Computed values

crystal  space group  system  functional  remark  theoretical Eg [eV]  measured
orthorhombic Sr2BiRhO5  Pnma, No. 62  -  HSE  -  0.79  -
orthorhombic Mg4AgP3  Imm2, No. 44  -  HSEsol  -  1.18  -
Li3Cd2SbO6  C2/m  -  DD-r2SCANH with spin-orbit coupling  -  4.75  -
Hf26Ta4Mo2C19N13  P4/mmm  -  r²SCAN  -  0.00  -
wurtzite AlAs  -  -  HSE  -  2.40  AlAs (phase not stated): band gap = 2.2 eV (at 0 or 4 K)
PrZnAsO  P4/nmm  -  HSE  4f levels left out  1.52  band gap = 1.9 eV (optical)
InPaO4  P2/c  -  r2SCANh  -  4.30  -
AgAuInGaO4  P2/c  -  HSE  -  1.37  -
orthorhombic RaNi2P4  Immm, No. 71  -  r²SCAN  -  0.00  -
monoclinic Cu2B2SeS3  C2, No. 5  -  HSE06 with spin-orbit coupling  -  2.56  -
tetragonal KBa4O4  I4/m, No. 87  non-spin-polarized  r²SCAN  -  0.00  -
monoclinic Mg10Ni3O16  Cm, No. 8  -  HSE  -  1.94  -
trigonal TiSnB2O3N2  P312, No. 149  -  HSE  -  3.27  -
trigonal GaSiAsO6  P312, No. 149  -  HSE  -  4.63  -
TiSi2O6  C2  -  HSE  -  6.14  -
SnTe  I4/m  -  r2SCANh  -  1.11  SnTe (NaCl type, Fm-3m): band gap = 0.18 eV (300 K)